DFT results

According to r2SCAN, Hf4CoSe8 (space group C2/m) has a mean distance from the Hf site to its 6 nearest neighbours of 2.680 Å.
As measured, unstrained CrS (monoclinic, C2/c) has an ordered moment of 3.4 μB (for Cr, neutron diffraction). According to WC, chromous sulfide (space group P6<sub>3</sub>/mmc, #194) (+1.2% biaxial strain in the (0001) plane) has a density of states within about 0.2 eV of the Fermi level of 0.685 states/eV per atom, a mean Fermi velocity of 3.136 10⁵ m/s and a largest spin moment on one atom of 2.407 μB.
At the PBEsol level, Zn<sub>5</sub>Hg<sub>3</sub>S<sub>6</sub>Se<sub>2</sub> (space group P3m1, #156) (+1.6% biaxial strain in the (0001) plane, other dimensions held) shows a computed band gap of 0.00 eV.
At the HSE06 level, MnAu3Ga (space group P21/m) (spins alternating (010) planes) shows a computed band gap of 0.00 eV.
According to PBEsol, Ga<sub>2</sub>Sr<sub>3</sub>O<sub>6</sub> (space group R-3c, #167) has a mean electron mass of 0.42 electron masses.
At the PBEsol level, AlNiRh (space group Fmmm, #69) shows a density of states within about 0.2 eV of the Fermi level of 0.653 states/eV per atom.
According to HSE06, MoBiN<sub>3</sub> (space group Ama2, #40) (-1% uniaxial strain along [100]) has a computed band gap of 1.35 eV.
At the MACE-MPA-0 (machine-learned potential) level, Sc<sub>6</sub>C<sub>3</sub>N<sub>2</sub> (space group R-3m, #166) shows a bulk modulus of 105 GPa.
According to SevenNet-0+D3(BJ) (machine-learned potential), Si<sub>2</sub>HCl<sub>5</sub> (space group P2<sub>1</sub>/c, #14) has a volume of 26.5 Å³ per atom.
According to MACE-MPA-0 (machine-learned potential), GaCoPt (space group C2/m, #12) has a bulk modulus of 175 GPa.
At the PBEsol level, Ni<sub>6</sub>Pt<sub>4</sub>Co<sub>3</sub>Fe (space group Pm, #6) shows a volume of 12.1 Å³ per atom.
Measurements on SiC (P63mc) find a C33 of 564 GPa (6H, single crystal, 298 K, mixed polytype specimen, predominantly 6H), a C44 of 163 GPa (6-layer polytype, single crystal, 300 K), a Poisson's ratio of 0.16 (α (mainly 6H), ceramic, hot-pressed, Al-based sintering aid, ultrasonic wave speeds), a Knoop hardness of 2480 kgf/mm² (6H) and a longitudinal speed of sound of 13260 m/s (6H, 300 K). Measurements on SiC (phase not stated) find a transverse speed of sound of 7.5 km/s (ceramic, 298 K, hot-pressed). According to r2SCAN, 6H-SiC (space group P63mc) has an elastic constant C33 of 575.5 GPa, an elastic constant C44 of 174.6 GPa, a Poisson's ratio (Hill average) of 0.157, a Vickers hardness (empirical estimate) of 30.61 GPa, a longitudinal speed of sound in a polycrystal of 12.43 km/s and a transverse speed of sound in a polycrystal of 7.932 km/s.
At the HSE06+D3 level, C7H4Br2O (space group P21/m) (+3% biaxial strain in the (010) plane) shows a computed smallest direct gap of 3.162 eV, an energy relative to the unstrained cell of 1.417 meV/atom and a mean in-plane stress, positive in tension of 0.576 GPa.
At the PET-OMat-S (machine-learned potential) level, Sn<sub>4</sub>SbAs<sub>2</sub> (space group Ama2, #40) shows an energy of formation of 0.02 eV per atom.
At the PBEsol level, Cs<sub>3</sub>ClBr<sub>2</sub> (space group P-3m1, #164) shows a shear modulus (Hill average) of 5.96 GPa, a Young's modulus (Hill average) of 15.53 GPa, an elastic constant C11 of 20.81 GPa, an elastic constant C12 of 7.71 GPa and an elastic constant C13 of 11.04 GPa.
At the r2SCAN level, Ru<sub>2</sub>As<sub>2</sub>TeSe (space group P-1, #2) shows an energy of formation of -0.50 eV per atom.
At the r²SCAN-L level, NiLiRb<sub>2</sub>F<sub>6</sub> (space group Fm-3m, #225) (no spin) shows a computed band gap of 0.00 eV.
According to evGW0@PBEsol, B<sub>3</sub>P<sub>2</sub>As (space group P3m1, #156) has a computed smallest direct gap of 3.587 eV.
At the r²SCAN+D3(BJ) level, BaO<sub>4</sub> (space group P2/m, #10) shows an energy of formation of -1.10 eV per atom.
According to PBEsol, CdIn<sub>6</sub>Sr<sub>2</sub> (space group P-3m1, #164) has a lowest optical phonon at the zone centre (negative if imaginary) of 39.08 cm⁻¹.
According to mBEEF, CoFeTaTi (space group F-43m, #216) (-3% biaxial strain in the (001) plane, other dimensions held) has a computed band gap of 0.00 eV.
According to r2SCAN, GaInCu<sub>2</sub>S<sub>4</sub> (space group I-42m, #121) (at 4.5 GPa) has a volume of 18.9 Å³ per atom.
According to SCAN+rVV10, alpha2-trititanium aluminide (+1.8% shear strain between [1-100] and [0001]) has an energy relative to the unstrained cell of 1.363 meV/atom and a shear stress of 1.371 GPa.
At the HSE06 level, AuSnBi (space group C2) (remark: doubtful: it includes the strain energy of another functional's geometry) shows an energy of formation of 0.03 eV per atom.
According to r2SCAN, PdSiS (space group Pca2<sub>1</sub>, #29) has a volume of 16.4 Å³ per atom.
At the PET-OMat-S (machine-learned potential) level, GaB2As3 (space group P63mc) (-1% biaxial strain in the (0001) plane) shows a volume of 16.6 Å³ per atom.
According to GW (G0W0 from HSE06), TiGeO<sub>4</sub> (space group I-4, #82) (on the lattice of SiGeO4) has a computed smallest direct gap of 7.987 eV and a median energy of the optical transitions of 11.71 eV.
According to MACE-MPA-0 (machine-learned potential), CrRu5 (space group Cmmm) has a lowest optical phonon at the zone centre (negative if imaginary) of 111.0 cm⁻¹.
According to MACE-MPA-0 (machine-learned potential), AuMn<sub>3</sub>W<sub>2</sub> (space group P6<sub>3</sub>/mmc, #194) has a bulk modulus of 259 GPa.
At the BEEF-vdW level, Ag<sub>2</sub>Cu<sub>3</sub>Rh (space group Amm2, #38) (remark: doubtful: it includes the strain energy of another functional's geometry) shows an energy of formation of 0.14 eV per atom.
According to r²SCAN+rVV10, TiSn<sub>3</sub>SSe<sub>7</sub> (space group Cm, #8) has a density of 5.432 g/cm³, a mean distance to the nearest neighbour of 2.622 Å, a lattice constant a of 25.32 Å, a lattice constant b of 3.744 Å, a lattice constant c of 6.573 Å and a β of the conventional cell of 104.0 °.
At the TM level, MoSi (space group P2<sub>1</sub>3, #198) shows a volume of 14.2 Å³ per atom.